{"compound": "strontium stannate", "space_group": "Imma", "system": "under 2.5 GPa", "method": "DFT-r2SCAN", "volume [Å3/atom]": 13.1, "observed": "SrSnO3 (Pnma) at ambient pressure: volume = 13.13 Å³/atom (diffraction)"}
{"compound": "GaIn2ScN4", "space_group": "Cm", "system": "(001)-plane biaxial strain: -1%", "method": "SevenNet-0 (machine-learned potential)", "volume [Å3/atom]": 14.4}
{"compound": "TiSn3S4Se4", "space_group": "P3m1", "system": "-1% uniaxial strain along [0001]", "method": "PBE+D3(BJ)", "volume [Å3/atom]": 22.9}
{"compound": "HfLaKO4", "space_group": "P4/nmm", "method": "DFT-r2SCAN", "volume [Å3/atom]": 15.7}
{"compound": "Cd2SeTe", "space_group": "P3m1", "method": "PET-MAD-S 1.6 (machine-learned potential)", "volume [Å3/atom]": 32.0}
{"compound": "InAg", "space_group": "P-3m1", "method": "DFT-r2SCAN", "volume [Å3/atom]": 21.3}
{"compound": "BiAuAg2", "space_group": "F-43m", "method": "PET-MAD-S 1.6 (machine-learned potential)", "volume [Å3/atom]": 20.6}
{"compound": "SnCdPtCa", "space_group": "Amm2", "system": "(010)-plane biaxial strain: -1.5%", "method": "MACE-MPA-0 (machine-learned potential)", "volume [Å3/atom]": 22.5}
{"compound": "Zr2YNaO6", "space_group": "Pmm2", "method": "DFT-PBEsol", "volume [Å3/atom]": 14.6}
{"compound": "Sn6GeSi3", "space_group": "Cm", "method": "SevenNet-0 (machine-learned potential)", "volume [Å3/atom]": 29.6}
{"compound": "InAuMg2", "space_group": "Pmm2", "system": "(010)-plane biaxial strain: -2%", "method": "PET-OMat-S (machine-learned potential)", "volume [Å3/atom]": 20.5}
{"compound": "alpha-quartz germanium oxide", "space_group": "P3121", "method": "DFT (LDA)", "volume [Å3/atom]": 12.9, "observed": "volume = 13.54 Å³/atom (298 K, diffraction)"}
{"compound": "Sn3Sb2", "space_group": "Pn-3m", "system": "(001)-plane biaxial strain: +2%", "method": "DFT-PBE", "volume [Å3/atom]": 37.9}
{"compound": "SnCuAu2", "space_group": "P3m1", "system": "under 8 GPa", "method": "DFT-r2SCAN", "volume [Å3/atom]": 17.1}
{"compound": "ZnHgSe2", "space_group": "P3m1", "method": "RPBE", "volume [Å3/atom]": 28.3}
{"compound": "Ga2AlAs2P", "space_group": "I-4m2", "method": "PBEsol+D3(BJ)", "volume [Å3/atom]": 21.6}